compound  symmetry  system  lab value  functional  remark  result
AlB2N3  Cmc21  -  -  hybrid DFT (HSE06)  -  theoretical Eg 5.8 eV
KMgCuS2  P2/c  at 4.5 GPa  -  DFT-PBEsol  without LO-TO splitting  highest Γ-point phonon frequency 437 cm^-1
VRu3  Pmm2  -  -  TPSS  -  near-Fermi-level density of states (DOS, window half-width ≈ 0.2 eV) 0.982 states/eV per atom; Fermi-surface average of vF 3.300 10⁵ m/s
LaIrIn3  I4mm  -  -  DFT-PBEsol  -  lowest zone-centre optic mode frequency (negative when imaginary) 36.89 cm^-1
CdIn2SiO6  R3  -  -  DFT (r2SCAN)  -  average electron effective mass 0.23 m_e
In6AlSb7  R3m  -  -  DFT (r2SCAN)  -  mass per unit volume 5.414 g/cc; nearest-neighbor distance averaged over all atoms 2.799 angstrom; a-axis lattice constant 4.599 angstrom; length of lattice vector c 78.78 angstrom; average distance from the Sb site to its 4 nearest neighbors 2.816 angstrom
ZrTiCu  P4/mmm  -  -  optB86b-vdW  -  near-Fermi-level density of states (DOS, window half-width ≈ 0.2 eV) 0.635 states/eV per atom
Al5N2As3  I-4m2  -  -  PET-OMat-S (machine-learned potential)  -  volume 17 Å³ per atom
2H-GaS  -  -  volume = 21.57 Å³/atom (diffraction)  rev-vdW-DF2  -  volume 22 Å³ per atom
GaAuBi2  R3m  -  -  DFT (r2SCAN)  -  volume 32 Å³ per atom
MgCd4O5  I-4  -  -  DFT (r2SCAN)  -  lowest zone-centre optic mode frequency (negative when imaginary) 80.11 cm^-1
Sn2Ge2SSe3  Pm  +3% biaxial strain in the (001) plane  -  rVV10  -  lowest zone-centre optic mode frequency (negative when imaginary) 28.53 cm^-1
MgZrIrCu  F-43m  -  -  DFT (LDA)  -  theoretical Eg 0.0 eV
Ag2ScF5  Immm  at 3 GPa  -  HSE06+BSE  -  binding energy E_bind of the lowest momentum-direct exciton 1.334 eV
PNO  Cc  -1.5% biaxial strain in the (001) plane  -  DFT (r2SCAN)  -  theoretical minimum direct band gap 6.393 eV
In2B2AsP3  P3m1  -  -  rev-vdW-DF2  -  near-Fermi-level density of states (DOS, window half-width ≈ 0.2 eV) 0.353 states/eV per atom